1. trigonal CuS2Sc in #156: RPBE calculated minimum vertical band gap 1.550 eV; vs experiment: smallest direct gap 2.3 eV (optical absorption)
2. rhombohedral Ga2InO6Sc in #146: PBE arithmetic mean of the Voigt and Reuss shear moduli 73.10 GPa, VRH-averaged elastic modulus E 192.8 GPa, single-crystal elastic constant C11 303.0 GPa, single-crystal elastic constant C12 147.6 GPa, single-crystal elastic constant C13 109.3 GPa
3. cubic GeNi4O8Ti in #216: RPBE (remark: not the ground state) net magnetic moment μ 0.57 Bohr magnetons per atom
4. rhombohedral HfLa2O6Pb in #148, biaxial ε∥ = +3%, (0001) plane: PBE strain perpendicular to the (0001) plane -1.461 %